DFT results

DFT-HSE06 gives FeCuCl3I (P1, triclinic) (remark: not the ground state) a mean electron mass of 1.74 electron masses.
DFT-PBEsol gives AlB4N5 (I-4m2, tetragonal) a mean electron mass of 0.50 electron masses.
DFT-r2SCAN gives AsOF (Cc, monoclinic) a mean electron mass of 0.88 electron masses.
DFT (LDA) predicts that C2H3N (P21/c, monoclinic) (at p = 1.5 GPa) has a mean electron mass of 1.39 electron masses.
rVV10 gives C24H20ClNO2Se2 (P-1, triclinic) (remark: doubtful) a mean electron mass of 6.59 electron masses.
HSE06+D3 gives SnGeS2Se2 (Cm, monoclinic) (+2% (100) biaxial strain) (remark: doubtful) a mean electron mass of 0.35 electron masses.
vdW-DF2 gives C4H8N10S8 (P-1, triclinic) (remark: doubtful) a mean electron mass of 2.43 electron masses.
DFT-HSE06 predicts that ZnRb2H4 (I4/mmm, tetragonal) has a mean electron mass of 0.35 electron masses.
rVV10 predicts that C10H22MgN4O16P4 (P-1, triclinic) (remark: doubtful) has a mean electron mass of 4.97 electron masses.
vdW-DF-C09 predicts that r-BN (R3m, rhombohedral) has a mean electron mass of 0.50 electron masses.
TASK gives LiLuTe2 (R-3m) a mean electron mass of 0.38 electron masses.
DFT-HSE06 predicts that Mg3BeS2Se2 (R3m, rhombohedral) (-0.75% (10-10) biaxial strain) has a mean electron mass of 0.26 electron masses.
DFT-r2SCAN predicts that GaTlLi2Se4 (I-42m, tetragonal) (sheared by +3% between the [001] and [110] axes) has a mean electron mass of 0.16 electron masses.
DFT-PBEsol predicts that WMoO6 (R3m) (-0.5% biaxial strain in the (0001) plane) has a mean electron mass of 0.79 electron masses.
AK13 gives C4H5N2O3P (P21/c, monoclinic) (at p = 4 GPa) a mean electron mass of 3.51 electron masses.
SOGGA gives C3I6 (P-1, triclinic) a mean electron mass of 0.94 electron masses.
rVV10 gives C6H9N3Te2 (P21) a mean electron mass of 0.80 electron masses.
DFT (LDA) gives SrO2 (I4/mmm, tetragonal) (at p = 12 GPa) a mean electron mass of 0.53 electron masses.
OFR2 predicts that FeSi2 (Cmce, orthorhombic) (at p = 2 GPa) has a mean electron mass of 6.02 electron masses.
PBEsol+D3(BJ) gives C5N4 (R3c) (+3% biaxial strain in the (11-20) plane, other dimensions held) (remark: doubtful) a mean electron mass of 4.92 electron masses.
Experiment gives unstrained ZnS (F-43m) an electron mass of 0.2 m_e (infrared cyclotron resonance in pulsed fields). DFT-PBEsol predicts that 10H-ZnS (sheared by +1.5% between the [11-20] and [1-100] axes) has a mean electron mass of 0.17 electron masses.
DFT (LDA) gives Cd4PbS5 (Imm2, orthorhombic) a mean electron mass of 0.68 electron masses.
DFT-r2SCAN gives CdBa3O4 (Cmmm, orthorhombic) (fixed Ba3SrO4 cell) a mean electron mass of 0.34 electron masses.
rVV10 gives C3H9ClSi (P21/m, monoclinic) (+3% (100) biaxial strain) a mean electron mass of 0.54 electron masses.